Simulation summary

crystal, space group, theory, remark, formation energy from the elements [eV/atom], observed
hexagonal LaCu2, P6/mmm, PBE, -, -0.2, -
cubic IrPt3, Pm-3m, PBEsol, -, 0.1, -
half-Heusler TiIrSb, F-43m, r²SCAN, -, -1.0, -
PtMg, P213, PBEsol, -, -0.7, "formation enthalpy = -157 kJ/mol (give or take 0.022, at 298 K, by solution calorimetry)"
tetragonal NbZr2CN2, I4mm, PBE, doubtful: it includes the strain energy of another functional's geometry, -1.4, -
tetragonal TiVB2, P4/mmm, r²SCAN, -, -0.4, -
tetragonal TiWRhCu, P4mm, PBEsol, -, -0.1, -
NiAs-type SnCu, -, r²SCAN, -, 0.0, -
otavite (CdCO3), -, SevenNet-l3i5 (machine-learned potential), -, -1.4, "formation enthalpy = -750.6 kJ/mol (otavite, 298 K)"
LiBaSb, P63/mmc, PBEsol, -, -1.0, -
tetragonal YGaN2, P-4m2, LAK, -, -1.0, -
NiCuGa, P3m1, PET-OMat-S (machine-learned potential), -, 0.0, -
tetragonal TiSiSe, P4/nmm, PET-OMAD-S (machine-learned potential), -, -1.0, -
rhombohedral Sr2NBr, R-3m, WC, -, -1.7, -
defect chalcopyrite ZnGa2Se4, I-4, PBEsol, -, -0.6, -
trigonal HfZrCAs, P3m1, PBEsol, -, -0.9, -
tetragonal NiCuAl, I4mm, PBEsol, -, -0.4, -
zircon-type YVO4, -, TPSS, doubtful: it includes the strain energy of another functional's geometry, -3.0, -
monoclinic Ba2Mg4BiAs3, Cm, LDA, -, -0.9, -
rhombohedral Ni3Hf2S2, R-3m, PBE, -, -0.5, -
B1 YSe, -, SCAN, -, -2.0, -
tetragonal TaGeSi, P4/nmm, PBEsol, -, -0.4, -
TiTaWAl5, P4/mmm, PBEsol, -, -0.2, -
trigonal Sc3RhAu2, P-3m1, BLYP, doubtful: it includes the strain energy of another functional's geometry, -0.9, -
tetragonal ZrSiSe, P4/nmm, PET-OMAD-S (machine-learned potential), -, -1.2, -
cubic Sr2ClF3, Pn-3m, LDA, -, -3.6, -
hexagonal TiTaCu2, P-6m2, PBE, doubtful: it includes the strain energy of another functional's geometry, 0.2, -
MgZn2SeTe2, I-4m2, PBEsol, -, -0.6, -
tetragonal RuCuAl, I4mm, PET-OMat-S (machine-learned potential), -, -0.2, -
tetragonal Ba2CaN2, I4/mmm, PBE+D4, -, -0.4, -
LuRu2Si2, I4/mmm, optB88-vdW, -, -0.8, -
cubic CdHg3S4, P-43m, PBEsol, -, -0.3, -